Computed values

Within DD-RSH-CAM with spin-orbit coupling, orthorhombic Cs2AgAlP2 (space group No. 72) is found to have a calculated bandgap energy of 2.00 eV.
Within r²SCAN, monoclinic W3O6(BO3)2 (space group No. 8) is found to have a calculated bandgap energy of 2.79 eV.
Within HSE06, rhombohedral YAgO2 (space group No. 166) is found to have a calculated bandgap energy of 3.82 eV.
CuAu-ordered InGaP2 (space group P-4m2) was studied in an optimally tuned hybrid with spin-orbit coupling, where its calculated bandgap energy equals 1.79 eV. In experiments on InGaP2 (phase not stated), the band gap is 1.83 eV (p-type).
Within HSE06, monoclinic tungsten dichloride dioxide (space group No. 9) is found to have a calculated bandgap energy of 3.25 eV. As measured, it has a band gap of 2.8 eV (UV-vis diffuse reflectance).
double perovskite Sr2YSbO6 was studied in HSE06, where its calculated bandgap energy equals 5.78 eV.
Within r2SCAN+rVV10, orthorhombic CoSeBr (space group No. 59) is found to have a calculated bandgap energy of 0.00 eV.
Within G0W0 with spin-orbit coupling, Ba2H3I (space group P-3m1) is found to have a calculated bandgap energy of 4.02 eV.
trigonal Rb2Ga2As2O7 (space group No. 164) was studied in HSE06, where its calculated bandgap energy equals 5.53 eV.
Within r²SCAN, triclinic SnMoO3F2 (space group No. 1) is found to have a calculated bandgap energy of 2.51 eV.
Within HSE06, orthorhombic cesium perrhenate is found to have a calculated bandgap energy of 5.99 eV.
SmNi2Sb2 (space group P4/nmm) was studied in r²SCAN (remark: 4f levels left out), where its calculated bandgap energy equals 0.00 eV.
tetragonal zinc fluoride was studied in HSE06, where its calculated bandgap energy equals 6.16 eV. Measurements on it find a band gap of 7.0 eV.
ZnThN2 (space group R-3m) was studied in HSE06, where its calculated bandgap energy equals 3.09 eV.
trigonal K3BaMgSi (space group No. 164) was studied in r²SCAN, where its calculated bandgap energy equals 0.00 eV.
Within r²SCAN, rhombohedral YAgS2 (space group No. 166) is found to have a calculated bandgap energy of 2.37 eV.
Within DD-r2SCANH, triclinic Ni2P3S (space group No. 2) is found to have a calculated bandgap energy of 0.72 eV.
Within HSE06, Cd5(BO3)3F (space group Cm) is found to have a calculated bandgap energy of 3.39 eV.
monoclinic Li2MnF5 (space group No. 12) was studied in r2SCAN+U, where its calculated bandgap energy equals 2.11 eV.
Within r2SCAN+rVV10, orthorhombic tungsten oxytribromide (space group No. 71) is found to have a calculated bandgap energy of 0.67 eV.
rhombohedral AlGeTe3 (space group No. 148) (start: r²SCAN) was studied in GW (G0W0 from r2SCAN), where its calculated bandgap energy equals 1.92 eV.
rhombohedral CsSbB6O12 (space group No. 146) was studied in HSE06, where its calculated bandgap energy equals 6.72 eV.
trigonal Rb2PdC2 (space group No. 162) was studied in r²SCAN, where its calculated bandgap energy equals 1.87 eV. Experiment gives Rb2PdC2 (P-3m1) an optical gap of 2.77 eV (at the absorption edge's inflection point, at an unstated temperature, by diffuse reflectance, on a powder).
monoclinic Cs4(N3)(OCN)3 (space group No. 6) was studied in HSE06, where its calculated bandgap energy equals 5.39 eV.